Within vdW-DF-cx, a hexagonal yttrium oxide sulfide(11-20) slab (film thickness 3.8 Å) is found to have a calculated smallest direct gap of 2.796 eV.
HgZnSSe (P3m1) was studied in PBEsol, where its formation energy equals -0.43 eV per atom.
Within PBEsol, L10 PdAu (P4/mmm) is found to have a lattice constant a of 2.815 Å, a lattice constant c of 3.964 Å, a density of 16.04 g/cm³, a mean distance to the nearest neighbour of 2.809 Å and a shortest distance between two atoms of 2.809 Å.
Within PBE+D3(BJ), substitutional Fe on the Mo site (Fe_Mo) in tungsten molybdenum selenide WMoSe4 (P-6m2) (1 out of 4) is found to have a calculated gap between filled and empty levels of 0.089 eV.
Within r2SCAN, neutral interstitial F (F_i) in ZnSiSb2 (R3m) (calculated in a cell of 28 atoms) is found to have a density of states within about 0.4 eV of the Fermi level of 0.175 states/eV per atom.
Within r2SCAN+D3(BJ), a nanosheet of Sn2SSe3 (Pc) (2L) (remark: doubtful) is found to have an electron affinity of 5.16 eV.
The (100) facet of indium gallium telluride In3GaTe4 (I-42m) (film thickness 16.4 Å) was studied in r2SCAN (remark: doubtful: it includes the strain energy of another functional's geometry), where its surface energy equals 0.14 J/m².
Within PBE, the hafnium zirconium titanium oxide HfZrTi2O8 (P-4m2) is found to have a highest zone-centre vibration of the computed cell of 676.3 cm⁻¹.
Within RPBE, a face-centered cubic lanthanum metal(111) slab (film thickness 11.8 Å) is found to have a density of states within about 0.2 eV of the Fermi level of 1.615 states/eV per atom.
The (10-10) facet of cesium dichloroiodate (CsICl2) (R-3m) (film thickness 5.4 Å) was studied in r2SCAN, where its electron affinity equals 3.68 eV.
Within PBE, tungsten mononitride (WN) (P6_3/mmc) is found to have a volume of 10.1 Å³ per atom. Experimentally, WN (P-6m2) has a volume of 10.23 Å³/atom (diffraction).
the La-Sn compound La5Sn3 (P6_3/mcm) was studied in LDA, where its density of states within about 0.4 eV of the Fermi level equals 1.102 states/eV per atom.
a hexagonal cadmium(II) sulfide(10-10) slab (film thickness 7.2 Å) was studied in PBEsol, where its mean distance to the nearest neighbour equals 2.445 Å, its distance between the film's outermost nuclei equals 5.256 Å and its shortest distance between two atoms equals 2.407 Å.
Substitutional Ni on the Cu site (Ni_Cu) in magnesium copper phosphide MgCuP (Pnma) (1 out of 8) was studied in r2SCAN, where its lattice constant a equals 6.499 Å, its lattice constant b equals 3.777 Å, its lattice constant c equals 7.060 Å, its mean distance from the doped site to its 4 nearest neighbours equals 2.378 Å and its change in volume per atom equals -1.278 %.
A neutral Ga vacancy defect (Vac_Ga) in GaIn2P2As (P3m1) (calculated in a cell of 24 atoms) was studied in LDA, where its mean outward shift of the defect site's first shell of neighbours equals -0.224 Å and its largest shift of a host atom equals 0.443 Å.
The (11-20) surface of GaAlB2N4 (P3m1) (4.3 Å film) was studied in PBEsol, where its ionization potential equals 5.02 eV.